Computed values

We ran DFT (LDA) on tetragonal perovskite lead titanate and found that its atomic volume is 12.1 Å³/atom. In the lab, it shows a volume of 12.67 Å³/atom (158 K, diffraction).

We ran DFT-r2SCAN on Zn2PCl (P-6m2) and found that its formation energy from the elements is -0.39 eV atom⁻¹.

When Ag2TaNbO6 (C2/c) is calculated with DFT-PBE, the ⟨d⟩ from the Ag site to its 4 NNs is 2.412 Å.

When InGa2AlO6 (Cm) is calculated with SevenNet-l3i5+D3(BJ) (machine-learned potential), the formation energy from the elements is -2.01 eV atom⁻¹.

We ran AM05 on Rb2KAlF6 (Fm-3m) (remark: doubtful) and found that its orientationally averaged effective hole mass (harmonic average) is 6.514 m0.

When SnSi5C3Ge3 (P3m1) (+1% [0001] uniaxial strain) is calculated with GFN1-xTB (tight binding), the computed band gap is 0.00 eV.

We ran DFT-PBE on CsGeI3 (cesium germanium iodide) (P2_1/m) and found that its ρ_calc is 3.945 g/cm3, its mean nearest-neighbour (NN) spacing is 3.013 Å, its a-axis length is 7.214 Å, its unit-cell parameter b is 8.457 Å, its length of lattice vector c is 8.598 Å and its lattice angle β of the conventional cell is 109.8 °.

When V3Mn (Cmmm) (-1.2% [001] uniaxial strain) is calculated with DFT-r2SCAN, the near-Fermi-level density of states (DOS, window half-width ≈ 0.2 eV) is 0.913 states/eV per atom.